Calculated properties

Crystal & Symmetry & Theory & Theoretical band gap [eV] & experiment \\
\hline
Pt3CuAs8 & R-3 & DFT-r2SCAN & 0.00 & - \\
SrMg$_4$Sn$_3$ & P4/mmm, No. 123 & DFT-r2SCAN & 0.00 & - \\
K3RhCl6 & P2_1/c & DFT-HSE06 & 3.59 & - \\
SrP & P$\bar{6}$2m, No. 189 & G0W0 with spin-orbit coupling & 1.53 & - \\
ferroelectric KH$_2$PO$_4$ & - & DFT-HSE06 & 7.43 & KH2PO4 (I-42d): band gap 7.0 eV (298 K) \\
AgHgVO4 & C2 & DFT-HSE06 & 2.76 & - \\
Mg4ScO4N & I4/m & DFT-HSE06 & 4.63 & - \\
Mg$_2$TiGeO$_6$ & R3, No. 146 & DFT-r2SCAN & 3.76 & - \\
PtGaSe & P2$_1$/c, No. 14 & DFT-HSE06 & 0.58 & - \\
PbThF$_6$ & P$\bar{6}$m2, No. 187 & DFT-HSE06 & 5.81 & - \\
AsSBr & Pna2$_1$, No. 33 & HSE06+D3 & 2.90 & AsSBr (phase not stated): band gap 2.5 eV (thermal gap from conductivity, conductivity versus temperature) \\
chalcopyrite MgSiP$_2$ & - & r2SCAN+rVV10 & 1.55 & band gap 2.34 eV (chalcopyrite, UV-vis-NIR transmittance) \\
Sr$_8$Sb$_4$H$_2$O & I4/mmm, No. 139 & r2SCAN+rVV10 & 1.37 & - \\
TlSbO2 & C2/c & DFT-HSE06 & 1.79 & - \\
ThAsBr & Pmmn, No. 59 & DFT-HSE06 & 1.53 & - \\
LaCuGeTe$_3$ & Cmcm, No. 63 & HSE06 with spin-orbit coupling & 0.86 & - \\